crystal & symmetry & system & method & result & observed \\
\hline
Au2CoNb & P4/mmm, #123 & using the NbIr2Co cell parameters & optB86b-vdW+SOC & net spin moment 0.00 μB/atom & - \\
C10H4Br4N2 & Cc, #9 & pressurized to 2 GPa & HSE06+D3(BJ) & cell volume per atom 13.4 Å3/atom & C10H4Br4N2 (Cc) at ambient pressure: volume = 15.21 Å³/atom (110 K, diffraction) \\
RuTa5W4 & P4/mmm, #123 & - & N12 & N(E) within ~0.2 eV of EF 0.515 states/eV per atom & - \\
BInLi2S4 & I-4, #82 & - & HSE06 hybrid DFT & density 2.978 g/cc; mean nearest-neighbour distance 2.128 Å; unit-cell edge length a 5.509 Å; lattice parameter c 9.840 Å; mean distance between the lithium site and the 4 closest atoms 2.445 Å & - \\
HfSnPt2S8 & P2/m & - & HSE06 hybrid DFT & computed min. direct gap 1.413 eV & - \\
Ru5W2 & R-3m, #166 & +2.4% biaxial strain parallel to (0001), zero out-of-plane strain & PET-OMat-S (machine-learned potential) & ΔE vs. the undeformed cell 31.90 meV per atom; average in-plane stress (σxx + σyy)/2 (tensile > 0) 13.74 GPa & - \\
Cu2ZnSiSSe3 & Cc & - & PET-OMAD-S (machine-learned potential) & formation enthalpy -0.43 eV/atom & - \\
CoPd2Zn & P4mm, #99 & +1.5% biaxial strain parallel to (001), zero out-of-plane strain & GGA-PBEsol & M_orb for the most magnetic atomic species 0.093 μB; ΔE vs. the undeformed cell 6.410 meV per atom; average in-plane stress (σxx + σyy)/2 (tensile > 0) 5.230 GPa & - \\